Calculated properties

Fe4B3 (C2/c), (001) surface, 11.2 Å film by r2SCAN meta-GGA => D(E) averaged from about 0.2 eV below to about 0.2 eV above EF 0.465 states/eV per atom, degree of spin polarisation around EF -15.14 %, maximum local spin moment 2.764 Bohr magnetons
Y2AlSi2(100) slab (Immm, #71), 4.1 Å thick layer by DFT (PBE) (remark: doubtful: it includes the strain energy of another functional's geometry) => surface energy per unit area 1.28 J m⁻²
GaAl3As3Sb (R3m, #160), neutral arsenic on the gallium site (As_Ga), simulation box of 32 atoms by HSE06@PBE => calculated largest Eg near the Fermi energy 0.673 eV, calculated HOMO-LUMO gap 0.673 eV
Mg2SSe (R3m), (11-20) surface, 8.3 Å film by SevenNet-l3i5+D3(BJ) (machine-learned potential) => surface energy per unit area 0.72 J m⁻²
MoSeTe (P63mc, #186) by rev-vdW-DF2 => lowest Γ-point phonon frequency excluding acoustic modes (imaginary reported as negative) 26.59 cm^-1
TaMnFe4 (P63mc, #186) by DFT (PBEsol) => lattice parameter a 4.657 Å, c lattice constant 7.568 Å
MoMn2Si (Fm-3m, #225), neutral silicon vacancy (V_Si), simulation box of 32 atoms by rev-vdW-DF2 (remark: doubtful: the average over energy may be far from the value at the Fermi level itself, and can even change the other way) => degree of spin polarisation around EF -29.40 %
LiCuBi2O6 (R32, #155) by DFT (PBE) => D(E) averaged from about 0.4 eV below to about 0.4 eV above EF 0.335 states/eV per atom, mixing energy relative to LiBiO3 and CuBiO3 in the R-3c structure -3.770 meV atom⁻¹
Sc2Pt3Si2 (Pbam) by DFT (PBEsol) => volume per atom 15.8 A^3/atom; vs measured: volume 15.87 Å³/atom (298 K, diffraction)
TaNi2, film with its surfaces parallel to the (110) planes, thickness ≈ 11 Å, Fe substituted for the outermost Ni by r2SCAN meta-GGA => D(E) averaged from about 0.2 eV below to about 0.2 eV above EF 0.725 states/eV per atom, degree of spin polarisation around EF -34.27 %, maximum local spin moment 2.508 Bohr magnetons
cubic Ag2O by HSE06 hybrid DFT => calculated band gap Eg 1.23 eV; vs measured: band gap 1.2 eV (300 K)
ordered TiS1.5Se0.5 (P3m1, #156), neutral titanium vacancy (V_Ti) (next to 6 S), 24-atom host supercell, chemical potentials taken from the elemental phases by PET-OMat-S (machine-learned potential) (remark: doubtful: it includes the strain energy of another functional's geometry) => defect formation energy 4.94 eV
Na3AsSe3 (P213, #198) by AM05 (remark: doubtful: it includes the strain energy of another functional's geometry) => ΔEf -0.76 eV/atom
TiRuV2O6 (R3, #146) by DFT (PBE) => volume per atom 10.3 A^3/atom
ordered In0.5Ga0.5S (R3m, #160) by r2SCAN+rVV10 => calculated smallest direct gap 1.447 eV
Ti, film with its surfaces parallel to the (10-10) planes, thickness ≈ 13 Å, Nb substituted for the outermost Ti by DFT-LDA => D(E) averaged from about 0.2 eV below to about 0.2 eV above EF 1.411 states/eV per atom